DFT results

DFT (PBEsol) gives Pd6Si2Ge (#189) a V/N of 14.2 Å3/atom.
DFT (PBE) gives orthorhombic barium titanate (-0.8% uniaxial strain parallel to [100]) a longest Ba–X distance (X = first-shell neighbor) of 3.097 Å and an avg. transverse strain εT of 0.426 %.
DFT (PBEsol) gives Ca3La3Sn2 (#47) a D(E) averaged from about 0.2 eV below to about 0.2 eV above EF of 0.993 states/eV per atom.
DFT (PBEsol) predicts that Mn2Co3Ni3 (#25) (+2.25% [100]/[001] shear strain) has a total magnetic moment per atom of 0.86 μ_B/atom.
GFN1-xTB (tight binding) gives GeSi5N8 (#6) (uniaxial [100] strain of +2%, laterally clamped) a theoretical Eg of 3.59 eV.
DFT-LDA predicts that lead bromide (#64) (+1% equibiaxial strain in (001), other strain components zero) has a strain energy per atom of 0.955 meV atom⁻¹ and an average in-plane stress (tensile positive) of 0.450 GPa.
PET-OMAD-S (machine-learned potential) gives an isolated sheet of tantalum disulfide (under an in-plane biaxial strain of -1.2%) a lowest optical phonon frequency at Γ (imaginary shown as negative) of 240.6 cm^-1.
DFT (PBE) gives wurtzite gallium phosphide (remark: without LO-TO splitting) a maximum zone-center phonon frequency (no LO-TO splitting) of 354 cm^-1. In experiments on GaP (F-43m), the highest zone-centre phonon is 364.2 cm⁻¹ (far-infrared ellipsometry).
DFT (PBEsol) predicts that aluminum nitride (+0.5% uniaxial strain parallel to [0001]) has a theoretical Eg of 4.12 eV. Experiment gives unstrained AlN (wurtzite, P63mc) a band gap of 6.2 eV (298 K).
DFT (PBEsol) gives CaSnHf2O6 (#123) a density ρ of 7.494 g/cm3, a mean nearest-neighbour (NN) spacing of 2.199 Å, an a of 4.076 Å, a c-axis lattice parameter of 8.161 Å and an average of the 12 shortest interatomic distances from the Ca site of 2.848 Å.
PET-OMat-S (machine-learned potential) predicts that Ni4InGe (#187) has a ΔEf of -0.11 eV per atom.
rev-vdW-DF2 gives GaN (P-6m2) a B0 of 86 GPa. Experiment gives GaN (wurtzite, P63mc) a bulk modulus of 210 GPa (Brillouin scattering).
DFT-LDA predicts that Ba2PdO3 (#71) (+3% equibiaxial strain in (001), other strain components zero) has a D(E) averaged from about 0.2 eV below to about 0.2 eV above EF of 0.190 states/eV per atom, a strain energy per atom of 22.84 meV atom⁻¹ and an average in-plane stress (tensile positive) of 6.691 GPa.
DFT (PBEsol) predicts that TiBiFe2O6 (#146) (uniaxial [1-100] strain of +2.4%, laterally clamped) (remark: not the ground state) has a mean nearest-neighbour (NN) spacing of 1.983 Å and a minimum distance from Fe to its nearest neighbors of 1.949 Å.
r²SCAN+D3(BJ) gives Hf3S2Se3Te (#156) ((0001)-plane biaxial strain: +1.2%) an a of 3.776 Å, a c-axis lattice parameter of 18.52 Å, a density ρ of 7.000 g/cm3, a mean nearest-neighbour (NN) spacing of 2.639 Å, a minimum distance from S to its nearest neighbors of 2.556 Å and a longest S–X distance (X = first-shell neighbor) of 2.559 Å.
RPBE predicts that WMoS2Se2 (#160) has a theoretical smallest direct gap of 1.496 eV. When WMoS2Se2 (alloy, P63/mmc) is measured, the optical gap is 1.74 eV (nanostructure, UV-Vis absorbance).
SCAN gives MgSO4 (Cmcm) (-0.75% uniaxial strain along [010]) a theoretical Eg of 6.58 eV.
DFT-LDA predicts that PbGa2O4 (#9) ((001)-plane biaxial strain: +1.5%) (remark: doubtful) has an electron band mass of 0.87 m₀.
DFT (PBE) predicts that Ga5AlP6 (#156) has a theoretical Eg of 1.37 eV.
r2SCAN meta-GGA predicts that NaCuAs (#194) has a B0 of 45 GPa.
DFT (PBEsol) gives a sheet of RuNiCl6 (+0.5% biaxial strain in its plane) an ionisation energy of 6.29 eV.
RPBE predicts that ZrSn3C4 (#215) (+0.5% uniaxial strain parallel to [001]) has a theoretical smallest direct gap of 2.187 eV.
DFT (PBE) predicts that Ba2SrTi3O9 (Pmm2) (-1.2% uniaxial strain along [001]) has a strain energy per atom of 0.462 meV atom⁻¹ and a uniaxial stress σ (positive in tension) of -0.770 GPa.
PET-MAD-S 1.6+D3(BJ) (machine-learned potential) predicts that wurtzite lithium chloride has a V/N of 20.0 Å3/atom. Measurements on LiCl (Fm-3m) find a volume of 17.00 Å³/atom (diffraction).
WC gives C11b tungsten disilicide a D(E) averaged from about 0.2 eV below to about 0.2 eV above EF of 0.083 states/eV per atom.
PET-MAD-S 1.6 (machine-learned potential) predicts that ScInN2 (#166) (+4.5% uniaxial strain parallel to [1-100]) has a V/N of 12.2 Å3/atom.
PET-OMAD-S (machine-learned potential) predicts that ScAlIn2O6 (#146) (-1.5% uniaxial strain parallel to [0001]) has a strain energy per atom of 1.447 meV atom⁻¹ and a uniaxial stress σ (positive in tension) of -2.800 GPa.
revPBE+SOC gives cubic cesium lead bromide (#221) an electron band mass of 0.16 m₀.
r2SCAN meta-GGA gives Li3CrP2O8 (#12) a total magnetic moment per atom of 0.21 μ_B/atom.
SevenNet-0+D3(BJ) (machine-learned potential) gives Ga3AlN4 (#215) (+1% uniaxial strain parallel to [111]) a V/N of 11.3 Å3/atom.
DFT (PBE) predicts that Ta5Ge3 (I4/mcm) (-1% biaxial strain in the (001) plane) has a V/N of 16.6 Å3/atom.
EAM (force field) gives B2 CoFe (Pm-3m) a shear modulus (VRH average) of 68.39 GPa, a Hill-averaged Young's modulus of 183.0 GPa, a Poisson's ratio (Hill) of 0.338, a longitudinal acoustic velocity (polycrystalline average) of 5.772 km/s, a polycrystalline shear wave velocity of 2.857 km/s and a Debye temperature derived from elastic moduli of 424.5 K.